First-principles data

zirconium carbosulfide MAX phase by SevenNet-l3i5 (machine-learned potential) -> V/N 15.6 Å³ per atom [experiment: volume 15.12 Å³/atom (diffraction)]
InGa₂AlP₂As₂ [Pm] by rev-vdW-DF2 -> V/N 23.5 Å³ per atom
InGaAsSb [Cm] by r2SCAN -> V/N 28.7 Å³ per atom
ScYO3 [Cm] by r2SCAN -> V/N 13.6 Å³ per atom
GaAl₂PAs₂ [I4̄m2] by PBE -> V/N 22.7 Å³ per atom
Sr2HfZrN4 [C2/m] by PBEsol -> V/N 14.1 Å³ per atom
Cr₄FeCoB₄ [P4/m] by SevenNet-l3i5 (machine-learned potential) -> V/N 8.9 Å³ per atom
InAl₂GaO₆ [Cm] by PBEsol -> V/N 11.0 Å³ per atom
AlInGa₂Zn₂O₈ [C2/m] by PBEsol -> V/N 10.7 Å³ per atom
BaSrGa₃Al [P3m1] by PET-OMAD-S (machine-learned potential) -> V/N 26.9 Å³ per atom
SnSi₃ [P3̄m1] by PBE -> V/N 23.9 Å³ per atom
elpasolite cesium silver indium chloride by r2SCAN -> V/N 29.1 Å³ per atom [experiment: volume 28.68 Å³/atom (213 K, diffraction)]